DFT results

Mn3PtH (space group P-4m2) was studied in r2SCAN meta-GGA, where its largest atomic moment equals 3.42 μB, its magnetisation equals 0.00 T, its size of the spin polarisation at Fermi level equals 0.00 % and its lead of parallel spins over the best other order equals -250 meV per magnetic atom. Within r2SCAN meta-GGA, the (110) facet of Ni7Fe (space group Fm-3m, cubic) is found to have a work function of 4.5 eV. Within PBEsol+DMFT at 600 K, paramagnetic, DyCrTeO6 (space group P-31c) (remark: 4f moments left out; 4f levels left out) is found to have a largest instantaneous local moment along one axis by DMFT of 3.07 μB, a paramagnet's largest lasting local moment along one axis by DMFT of 2.90 μB and a gap of the paramagnet by DMFT of 2.9 eV. Within r2SCAN+U, ScCoCuF7 (space group Cmc21, orthorhombic) is found to have a largest atomic moment of 2.56 μB, a magnetisation of 0.00 T and a lead of parallel spins over the best other order of -1 meV per magnetic atom. ScIrH3 (space group P4/mbm) was studied in r2SCAN meta-GGA, where its mass that it can give off as H2 equals 1.26 %. GaCr2Ti2C3 (space group P63/mmc, hexagonal) was studied in r2SCAN meta-GGA (remark: the magnetic order is undecided), where its largest atomic moment equals 1.86 μB, its magnetisation equals 0.53 T, its size of the spin polarisation at Fermi level equals 36 % and its lead of parallel spins over the best other order equals 1 meV per magnetic atom. In experiments on Cr3C2 (Pnma), the volume is 8.98 Å³/atom (diffraction). Within r2SCAN meta-GGA, Cr3C2 (space group Pnma, orthorhombic) is found to have a volume of 9 Å³ per atom. Within HSE06+D3, MoSbO5 (space group P-1, triclinic) is found to have a formation energy of -1.6 eV per atom.